[r2SCAN] C2 Cd1 Mg1 N4 in R-3m, 1 + 1 superlattice: cell volume per atom = 12.1 Å³ per atom
[PBEsol] Al2 Ga1 N1 P2 in Imm2: cell volume per atom = 16.7 Å³ per atom
[PET-MAD-S 1.6+D3(BJ) (machine-learned potential)] CaFe2O4-type strontium indium oxide, -1% biaxial strain in the (010) plane: cell volume per atom = 13.0 Å³ per atom; vs experimental value: unstrained SrIn2O4 (Pnma): volume = 13.10 Å³/atom (diffraction)
[r2SCAN+D4] Mg5 Se2 Te3 in I-4m2: cell volume per atom = 30.3 Å³ per atom
[r2SCAN+SOC] Au4 In1 Sn1 in Cmmm: cell volume per atom = 19.6 Å³ per atom
[r2SCAN] N1 Sc1 Zr2 in Cmmm: cell volume per atom = 18.3 Å³ per atom
[LDA] Al2 Ni1 Si1 in P6_3/mmc: cell volume per atom = 13.6 Å³ per atom
[r2SCAN+D3(BJ)] Br8 Hf1 Zr1 in P2: cell volume per atom = 32.5 Å³ per atom
[PBEsol] Ag3 Al1 La1 in Cm: cell volume per atom = 20.7 Å³ per atom
[HSE03] Cu2SnS3 in Imm2: cell volume per atom = 20.4 Å³ per atom; vs experimental value: Cu2SnS3 (Cc): volume = 20.11 Å³/atom (diffraction)
[HSE06] wolfram in Pm-3n: cell volume per atom = 16.0 Å³ per atom; vs experimental value: volume = 16.42 Å³/atom (diffraction)
[PBEsol] Cu1 Pt1 Rh1 Ta1 in F-43m: cell volume per atom = 14.5 Å³ per atom
[mBEEF] stannite Cu2ZnGeSe4 in I-42m: cell volume per atom = 22.0 Å³ per atom; vs experimental value: volume = 21.73 Å³/atom (diffraction)
[r2SCAN] Ba1 Mg3 O4 in Pm-3m: cell volume per atom = 13.6 Å³ per atom
[rMS-RPBEl] SrH2PbO2BrCl in Cm: cell volume per atom = 20.7 Å³ per atom
[PBEsol] SrCa3Au4As4 in C2/m: cell volume per atom = 22.3 Å³ per atom